Simulation summary

Crystal, Space group, Case, Functional, Remark, Result, observed
orthorhombic PdGe, -, -, PBE, -, lattice constant a 5.876 Å; lattice constant b 3.558 Å; lattice constant c 6.347 Å; density 8.962 g/cm³; mean distance to the nearest neighbour 2.522 Å; shortest distance between two atoms 2.522 Å, "a = 5.782, b = 3.481, c = 6.259 Å (diffraction, on the paper's own axes)"
GeSiO4, P21, "neutral Si interstitial, 24-atom cell, from the pure elements", rSCAN, doubtful: it includes the strain energy of another functional's geometry, formation energy 0.76 eV, -
CuPt-ordered In₀.₅Ga₀.₅P(11-20) surface, -, 6.1 Å film, HSE06@PBE, -, theoretical smallest direct gap 1.417 eV, "bulk In0.5Ga0.5P (CuPt-ordered, R3m): band gap 1.8 eV (298 K, spontaneously ordered sample, approximate value)"
HfSnS4, C2/m, "sheet, 1 layer", rev-vdW-DF2, -, electron affinity 6.45 eV, -